Within rSCAN, the (0 1 0) surface plane of SnGeSTe (space group Cm) (8.4 Å thick) is found to have a calculated band gap of 0.99 eV. In replacing W (InW) in IrWO4 (space group Cmmm) (1 in every 4 substituted) was studied in PET-OMAD-S (machine-learned potential), where its substitutional energy equals 0.95 eV. Within MACE-MPA-0+D3(BJ) (machine-learned potential), a neutral Cd monovacancy (VCd) (next to 1 Se and 3 Te) in Cd2SeTe (space group R3m) (vs. pure elements, 32 atoms/cell) is found to have an energy of formation of 1.48 eV. Within DFT-r2SCAN, a neutral Ta monovacancy (VTa) (next to 4 Mo, 8 Ta and 2 W) in Mo2WTa3 (space group Amm2) (24-atom host supercell) is found to have a maximum host-atom displacement of 0.095 Å. Zr2SnGeSi2N8 (space group Pm) was studied in MACE-MPA-0 (machine-learned potential) (remark: doubtful: the cell and its end members may not have kept one structure), where its E_mix (ref. Sn3GeSi2N8 and Zr3GeSi2N8, both Pm) equals 12.14 meV/atom. A neutral Si interstitial in CaZn2Si2 (space group Imm2) (25-atom cell, from the pure elements) was studied in PET-OMAD-S (machine-learned potential), where its energy of formation equals 2.25 eV. BiTeI (space group P3m1) was studied in PBE+D3(BJ), where its orientationally averaged effective hole mass (harmonic average) equals 0.649 m_0. Within DFT-PBEsol, the (11-20) surface plane of Si3CGe2 (space group P3m1) (7.3 Å thick) is found to have a mean density of states in a window of roughly ±0.2 eV centred on EF of 0.231 states/eV per atom. Within DFT-PBEsol, C40 CrSi2 is found to have an average volume per atom of 11.6 Å³/atom. Measurements on it find a volume of 12.02 Å³/atom (diffraction). Within WC, the (1 0 1) surface plane of C16 RhZr2 (6.3 Å thick) (remark: doubtful: it includes the strain energy of another functional's geometry) is found to have a specific surface energy of 2.07 J m⁻². The (0 1 0) surface plane of NbTaAsP (space group Pc) (4.8 Å thick) was studied in DFT-r2SCAN, where its calculated band gap equals 0.00 eV. Bi substituting for Te in HfSTe (space group P3m1) (1 in 9) was studied in SevenNet-0 (machine-learned potential) (remark: doubtful: it includes the strain energy of another functional's geometry), where its substitutional energy equals 1.55 eV.